Computed values

Task: estimate the r²SCAN result for Co4MgP2 [P4_2/mnm].
Answer: volume 12 Å³/atom

Task: estimate the r²SCAN+U result for CoBa2O3 [C2/c].
Answer: volume 19 Å³/atom

Task: estimate the r²SCAN+rVV10 result for BiCsO2 [C2/c].
Answer: volume 23 Å³/atom

Task: estimate the r²SCAN+U result for BaYCo2O5 [P4mm].
Answer: volume 13 Å³/atom
In the lab, BaYCo2O5 (P4/mmm) shows a volume of 12.61 Å³/atom (diffraction).

Q: What does r²SCAN give for vanadium trifluoride [Fd-3m]?
A: The volume is 17 Å³/atom.
Experimentally, VF3 (R-3c) has a volume of 12.95 Å³/atom (diffraction).

Task: estimate the r²SCAN+rVV10 result for Tl2PbCdTe4 [I-42m].
Answer: volume 33 Å³/atom

Task: estimate the GGA-PBE result for YCoC2 [Amm2].
Answer: volume 12 Å³/atom

Task: estimate the r²SCAN+rVV10 result for In3SbSeS2 [P3m1].
Answer: volume 29 Å³/atom

Q: What does r²SCAN+rVV10 give for caesium cyanide [R3m]?
A: The volume is 24 Å³/atom.

Task: estimate the r²SCAN result for Cr3GeN [Pmc2_1].
Answer: volume 12 Å³/atom
In experiments on Cr3GeN (P-421m), the volume is 11.59 Å³/atom (diffraction).

Q: What does r²SCAN+rVV10 give for VNiTl2Cl6 [Fm-3m]?
A: The volume is 23 Å³/atom.

Task: estimate the r²SCAN+U result for Mn2TeO6 [P2].
Answer: volume 12 Å³/atom

Q: What does r²SCAN+rVV10 give for PbCaBa [Pnma]?
A: The volume is 38 Å³/atom.

Task: estimate the r²SCANh result for Cu3AsSe3 [R-3].
Answer: volume 20 Å³/atom

Task: estimate the GGA-PBE result for La2Te [I4/mmm].
Answer: volume 34 Å³/atom

Task: estimate the r²SCAN+rVV10 result for Sr2Sn(Se4)(OH)6·6H2O [P-1].
Answer: volume 11 Å³/atom

Q: What does r²SCAN give for HfCu2P2 [P-3m1]?
A: The volume is 15 Å³/atom.

Q: What does GGA-PBEsol give for Cu2Ca [Imma]?
A: The volume is 18 Å³/atom.

Task: estimate the r²SCAN result for VHf2N3 [C2/m].
Answer: volume 11 Å³/atom

Task: estimate the GGA-PBE result for titanous chloride [C2/m] (no spin).
Answer: volume 27 Å³/atom
When TiCl3 (C2/m) is measured, the volume is 23.39 Å³/atom (diffraction).

Task: estimate the r²SCAN result for Ni2CsTe2 [I4/mmm].
Answer: volume 27 Å³/atom

Q: What does HSEsol give for BaAg2As4 [I4/mmm]?
A: The volume is 25 Å³/atom.

Task: estimate the r²SCAN result for SnNi4LuB [F-43m].
Answer: volume 14 Å³/atom

Q: What does r²SCAN give for Rh3La4Ca3 [I-43d]?
A: The volume is 28 Å³/atom.

Task: estimate the r²SCAN result for Cu3CaGe4O12 [Im-3].
Answer: volume 9 Å³/atom

Q: What does r²SCAN give for Ti3Pb [P63/mmc] (no spin)?
A: The volume is 18 Å³/atom.

Q: What does r²SCAN+U give for CoLi2Cl4 [Cmmm]?
A: The volume is 19 Å³/atom.

Task: estimate the r²SCAN result for MoZrTe2S2 [P3m1].
Answer: volume 26 Å³/atom

Q: What does r²SCAN+rVV10 give for RaSr2Bi2 [P-3m1]?
A: The volume is 46 Å³/atom.

Task: estimate the r²SCAN+U result for CsFeS2O8 [P-3].
Answer: volume 15 Å³/atom

Q: What does r²SCAN+U+rVV10 give for VNbF6 [R-3]?
A: The volume is 13 Å³/atom.

Q: What does r²SCAN+U give for Ti3MnO6 [P1]?
A: The volume is 11 Å³/atom.